Within r2SCAN, magnesium bromide (MgBr2) (#194) is found to have a calculated direct gap Eg,dir of 3.410 eV. In the lab, MgBr2 (P-3m1) shows a band gap of 8.2 eV.
Within WC, zinc-blende ZnS (F-43m) (+4.5% shear strain between [110] and [001]) is found to have a lowest optical phonon frequency at Γ (imaginary shown as negative) of 284.7 cm-1.
Within PBE, In2Ga3N2As3 (#44) is found to have an enthalpy of formation of 0.0 eV per atom.
MoRe6Co (P-6m2) (+2% biaxial strain in the (11-20) plane) was studied in PBE (remark: doubtful: the average over energy may be far from the value at the Fermi level itself, and can even change the other way), where its D(E) averaged from about 0.2 eV below to about 0.2 eV above EF equals 0.894 states/eV per atom.
yttrium niobate (YNbO4) (#13) was studied in WC, where its calculated E_gap equals 3.4 eV. Measurements on YNbO4 (C2/c) find a band gap of 4.1 eV.
Within r2SCAN, a nanosheet of GeSb2Se4 is found to have a calculated E_gap of 0.3 eV.
Within r2SCAN, CsNaSe (#216) (remark: doubtful: the cell is unstable against strain in DFT) is found to have a stiffness matrix element C11 of 32.04 GPa, a stiffness matrix element C12 of 11.41 GPa and a stiffness matrix element C44 of -5.34 GPa.
Within WC, KYHf2S6 (#38) is found to have a conduction-band effective mass of 0.48 m_e.
Within PBEsol, MgHg3SeTe3 (#123) is found to have a cell volume per atom of 26 Å³/atom.
PtPb4 (#125) was studied in PBEsol, where its cell volume per atom equals 27 Å³/atom. Experimentally, it has a volume of 26.55 Å³/atom (diffraction).
Within PBEsol, Ga3InN4 (#139) is found to have a density of 7.672 g/cm³, a ⟨dNN⟩ of 2.107 Å, a cell length a of 4.374 Å, a unit-cell edge length c of 8.600 Å and an average nearest-neighbor distance at the 6-coordinate Ga site of 2.162 Å.
NbPCl (#187) (at 6 GPa) was studied in PBE+D3(BJ), where its cell volume per atom equals 17 Å³/atom.
Within MACE-MPA-0 (machine-learned potential), K2MnPI (#46) (remark: not the ground state) is found to have a lowest optical phonon frequency at Γ (imaginary shown as negative) of 36.47 cm-1.
Hf2ZrTiO8 (#6) (+1.6% strain applied along the [010] axis) was studied in PBEsol, where its distance from Ti to its farthest first-shell neighbor equals 2.322 Å and its mean transverse strain ε_trans equals -0.384 %.
TiMoC (P3m1) was studied in WC (remark: doubtful: it includes the strain energy of another functional's geometry), where its enthalpy of formation equals -0.5 eV per atom.
Within PBE, Zn2Hg2SeTe3 (Pmm2) is found to have a density of 6.554 g/cm³, a ⟨dNN⟩ of 2.663 Å, a cell length a of 4.440 Å, a lattice constant b of 8.937 Å, a unit-cell edge length c of 6.344 Å and an average nearest-neighbor distance at the 4-coordinate Zn site of 2.654 Å.